Calculated properties

PBEsol predicts that Mo3Ir in Pm-3n (on the lattice of Nb3Ir) (remark: doubtful) has a near-Fermi-level density of states (DOS, window half-width ≈ 0.2 eV) of 1.268 states/eV per atom.
PBE gives cubic Hg4Te3Se in P-43m a V/N of 35.4 A^3/atom.
PBEsol predicts that trigonal SnSi7 in P3m1 has a bulk elastic modulus of 82 GPa.
r2SCAN predicts that tetragonal RuAlN2 in P-4m2 has a net spin moment of 0.16 μB/atom.
r2SCAN gives orthorhombic W2RuPt in Pmm2 a near-Fermi-level density of states (DOS, window half-width ≈ 0.2 eV) of 0.723 states/eV per atom, a mean magnitude of the group velocity on the Fermi surface of 4.473 10⁵ m/s, an isotropic shear modulus μ (Hill approximation) of 158.8 GPa, a Hill Young's modulus EH of 409.1 GPa, an orientationally averaged unscreened plasma frequency of 5.581 eV and a directionally averaged resistivity–mean free path product of 8.462 10⁻¹⁶ Ω m².
PBEsol predicts that tetragonal HfTaC2 in P4/nmm (SL with (m, n) = (2, 2)) has a heat of formation of -0.85 eV/atom.
SCAN gives rhombohedral Ba2SrAl3Ge3H3 in R3 (remark: doubtful: it includes the strain energy of another functional's geometry) a heat of formation of -0.61 eV/atom.
HSE06@PBE predicts that smithsonite (ZnCO3) in R-3c (at 10 GPa) has a calculated band gap Eg of 6.04 eV.
PBEsol predicts that tetragonal CdZn2O3 in I-4m2 (remark: doubtful: the gap is so narrow that the bands may be crossed or inverted) has a calculated min. direct gap of 0.070 eV.
In experiments on unstrained CaSe (Fm-3m), the highest zone-centre phonon is 168 cm⁻¹ (single crystal, infrared reflection). LDA predicts that cubic calcium selenide in Fm-3m (fixed PbSe cell) (remark: without LO-TO splitting) has a highest Γ-point phonon frequency of 141 cm^-1.
PBEsol predicts that cubic TiW7 in Im-3m has an electron-phonon resistivity at 300 K of 5.3 micro-ohm cm.
PBEsol gives trigonal ScInN2 in P3m1 a bulk elastic modulus of 140 GPa.
When ZnSe (F-43m) is measured, the highest zone-centre phonon is 207 cm⁻¹ (zincblende, Raman scattering). PBEsol gives zinc-blende ZnSe in F-43m (remark: without LO-TO splitting) a highest Γ-point phonon frequency of 210 cm^-1.
PBEsol gives cubic LiGa2Ge in Fm-3m a V/N of 17.4 A^3/atom.
PBE gives tetragonal Ti2CuAl in I4/mmm (remark: doubtful: it includes the strain energy of another functional's geometry) a heat of formation of -0.24 eV/atom.
PW91 predicts that Cu3Au-type PtCu3 (under 9 GPa) has a V/N of 12.3 A^3/atom.
When YZn (Pm-3m) is measured, the volume is 22.56 Å³/atom (diffraction). vdW-DF predicts that B2 YZn has a V/N of 23.7 A^3/atom.
Measurements on SnTe (Fm-3m) find a shear modulus of 20.8 GPa (isotropic average of measured elastic constants), a Young's modulus of 51.2 GPa (ultrasonic pulse echo), a C11 of 109.3 GPa (298 K), a C12 of 7.5 GPa (298 K) and a C44 of 9.69 GPa (298 K). PBEsol gives beta-tin(II) telluride an isotropic shear modulus μ (Hill approximation) of 32.10 GPa, a Hill Young's modulus EH of 78.93 GPa, a single-crystal elastic constant C11 of 142.2 GPa, a single-crystal elastic constant C12 of 1.80 GPa, a single-crystal elastic constant C44 of 17.83 GPa and a maximum zone-centre vibrational frequency of the computational cell of 86.70 cm^-1.
When Zn (P63/mmc) is measured, the plasma energy is 10.01 eV and the plasma energy is 10 eV. PBEsol gives hexagonal close-packed zinc a near-Fermi-level density of states (DOS, window half-width ≈ 0.2 eV) of 0.175 states/eV per atom, an orientationally averaged unscreened plasma frequency of 9.214 eV, an ωp (basal plane) of 8.434 eV, a Drude plasma energy ħω_p along the c axis of 10.60 eV, a directionally averaged resistivity–mean free path product of 9.185 10⁻¹⁶ Ω m² and a basal-plane resistivity scaling figure of merit (ρ0λ) of 10.53 10⁻¹⁶ Ω m².
When Sr2NI (R-3m) is measured, the volume is 26.69 Å³/atom (150 K, diffraction). PBE+D3 predicts that rhombohedral strontium nitride iodide in R-3m has a V/N of 26.8 A^3/atom.
Measurements on unstrained SrO (Fm-3m) find a band gap of 5.8 eV. GW (G₀W₀@PBE) gives rocksalt strontia (+2.25% equibiaxial strain in (001), other strain components zero) a calculated band gap Eg of 4.84 eV.
In experiments on Ba (Im-3m), the resistivity is 34 μΩ cm (bcc, 300 K). r2SCAN predicts that barium metal-I has an electron-phonon resistivity at 300 K of 24.9 micro-ohm cm.
PBEsol gives lonsdaleite-type tin (remark: doubtful) a near-Fermi-level density of states (DOS, window half-width ≈ 0.2 eV) of 0.052 states/eV per atom.
LDA gives tetragonal TaSiC2 in P-4m2 a near-Fermi-level density of states (DOS, window half-width ≈ 0.2 eV) of 0.527 states/eV per atom and a mean magnitude of the group velocity on the Fermi surface of 3.958 10⁵ m/s.